According to PET-MAD-S 1.6 (machine-learned potential), rock-salt scandium(III) nitride has an isotropic aggregate VP of 9.937 km/s, a transverse elastic wave velocity in the polycrystal of 6.263 km/s and a Debye temperature from elastic constants of 916.4 K. In experiments on it, the Debye temperature is 721 K. At the GGA-PBEsol level, zinc-blende magnesium selenide (space group F-43m, #216) (remark: doubtful) shows an isotropic aggregate VP of 4.551 km/s, a transverse elastic wave velocity in the polycrystal of 2.136 km/s and a Debye temperature from elastic constants of 241.2 K. According to PET-MAD-S 1.6 (machine-learned potential), V4CN3 (space group Pm-3m, #221) (at p = 7.5 GPa) has an isotropic aggregate VP of 8.674 km/s, a transverse elastic wave velocity in the polycrystal of 4.662 km/s and a Debye temperature from elastic constants of 759.9 K. At the PET-OMat-S (machine-learned potential) level, Cu3Au-type Mg3In shows an isotropic aggregate VP of 4.044 km/s, a transverse elastic wave velocity in the polycrystal of 2.123 km/s and a Debye temperature from elastic constants of 250.1 K. According to PET-MAD-S 1.6 (machine-learned potential), B1 indium mononitride (lattice fixed to that of HfN) has an isotropic aggregate VP of 7.078 km/s, a transverse elastic wave velocity in the polycrystal of 3.873 km/s and a Debye temperature from elastic constants of 567.6 K. When unstrained InN (P63mc) is measured, the Debye temperature is 660 K (298 K). According to SevenNet-l3i5 (machine-learned potential), CdS (cadmium monosulfide) (space group F-43m, #216) (lattice fixed to that of CdSe) has an isotropic aggregate VP of 3.587 km/s, a transverse elastic wave velocity in the polycrystal of 2.134 km/s and a Debye temperature from elastic constants of 226.5 K. Experimentally, unstrained CdS (hexagonal, point group 6mm, P63mc) has a longitudinal speed of sound of 4500 m/s (single crystal, extensional mode). Experimentally, unstrained CdS (wurtzite, P63mc) has a transverse speed of sound of 1.84 km/s and a Debye temperature of 219 K (0 K). At the GGA-PBEsol level, cubic germanium(II) selenide shows an isotropic aggregate VP of 4.762 km/s, a transverse elastic wave velocity in the polycrystal of 2.912 km/s and a Debye temperature from elastic constants of 344.2 K. At the PET-MAD-S 1.6 (machine-learned potential) level, LiAg2Al (space group Fm-3m) (on the lattice of LiAg2In) shows an isotropic aggregate VP of 3.388 km/s, a transverse elastic wave velocity in the polycrystal of 2.053 km/s and a Debye temperature from elastic constants of 258.5 K. According to GGA-PBEsol, cubic antiperovskite Ca3PbO (remark: doubtful) has an isotropic aggregate VP of 4.753 km/s, a transverse elastic wave velocity in the polycrystal of 2.928 km/s and a Debye temperature from elastic constants of 342.4 K. At the SevenNet-l3i5 (machine-learned potential) level, Se (elemental selenium) (space group Pm-3m, #221) shows an isotropic aggregate VP of 3.947 km/s, a transverse elastic wave velocity in the polycrystal of 1.313 km/s and a Debye temperature from elastic constants of 157.3 K. Experiment gives Se (amorphous) a longitudinal speed of sound of 1.84 km/s (290 K) and a transverse speed of sound of 0.96 km/s (290 K). Experiment gives Se (phase not stated) a Debye temperature of 150 K (calorimetric, Debye fit near T/theta = 0.3). At the MACE-MPA-0 (machine-learned potential) level, RuCoAl2 (space group Fm-3m, #225) shows an isotropic aggregate VP of 7.231 km/s, a transverse elastic wave velocity in the polycrystal of 4.201 km/s and a Debye temperature from elastic constants of 596.2 K. At the GGA-PBE level, Al4P3As (space group Amm2, #38) shows an isotropic aggregate VP of 7.223 km/s, a transverse elastic wave velocity in the polycrystal of 4.121 km/s and a Debye temperature from elastic constants of 490.4 K. At the PET-OMat-S (machine-learned potential) level, TiCo2Hg (space group Fm-3m) (on the lattice of TiCo2Sn) shows an isotropic aggregate VP of 4.326 km/s, a transverse elastic wave velocity in the polycrystal of 1.920 km/s and a Debye temperature from elastic constants of 267.1 K. According to PET-OMat-S (machine-learned potential), half-Heusler yttrium palladium bismuthide has an isotropic aggregate VP of 3.762 km/s, a transverse elastic wave velocity in the polycrystal of 2.098 km/s and a Debye temperature from elastic constants of 236.4 K. At the GGA-PBE level, fcc copper (remark: doubtful) shows an isotropic aggregate VP of 5.005 km/s, a transverse elastic wave velocity in the polycrystal of 2.440 km/s and a Debye temperature from elastic constants of 357.8 K. Measurements on Cu (Fm-3m) find a longitudinal speed of sound of 4760 m/s (298 K, annealed), a transverse speed of sound of 2.325 km/s (polycrystal, 295 K) and a Debye temperature of 340 K (approximate value). According to GGA-PBE, TaAs (tantalum monoarsenide) (space group P63/mmc, #194) has an isotropic aggregate VP of 5.035 km/s, a transverse elastic wave velocity in the polycrystal of 2.891 km/s and a Debye temperature from elastic constants of 368.0 K.